Simulation summary

formula  symmetry  system  method  average volume per atom [Å³ per atom]  measured
SnGeS2  R-3m  -  DFT (LDA)  21  -
Fe4NiGa2  R-3m  +1.5% biaxial strain in the (0001) plane  DFT-PBEsol  12  -
intermetallic TiV5W2  #139  -  r2SCAN+rVV10  14  -
C16H22Br6F2P2Sn  #2  -  SevenNet-l3i5+D3(BJ) (machine-learned potential)  13  -
ordered Mg1.5Zn0.5SnO3  #99  under 3 GPa  MACE-MPA-0+D3(BJ) (machine-learned potential)  14  -
intermetallic TiNiAl6  #5  ε_[100] = -0.8%, uniaxial  r2SCAN+rVV10  15  -
ordered SnS1.5Se0.5  #12  +2% equibiaxial strain in (001)  CHGNet 0.3.0+D3(BJ) (machine-learned potential)  23  -
ordered Al0.75In0.25PS3Se  #1  -  DFT-PBEsol  23  -
Ge7C  Pmm2  +3% biaxial strain in the (010) plane  GFN1-xTB (tight binding)  22  -
SnSb2Te4  #166  ε_[1-100] = +0.75%, uniaxial  r2SCAN+rVV10  33  unstrained SnSb2Te4 (R-3m): volume 31.94 Å³/atom (diffraction)
barium copper indium sulfide (BaCu3InS4)  #40  -  PET-OMat-S (machine-learned potential)  21  -
C20H14N2O8  #2  under 2 GPa  HSE06+D3(BJ)  9  C20H14N2O8 (P-1) at ambient pressure: volume 9.84 Å³/atom (296 K, diffraction)
intermetallic Ag12Bi3Sn  #123  -  PET-OMat-S (machine-learned potential)  21  -
Ag2HgSnS2Se2  #1  -  DFT-r2SCAN  26  -
copper iron phosphide (CuFeP2)  #11  -  PET-OMat-S (machine-learned potential)  13  -
CaMgPF  #129  -  r2SCAN+rVV10  18  -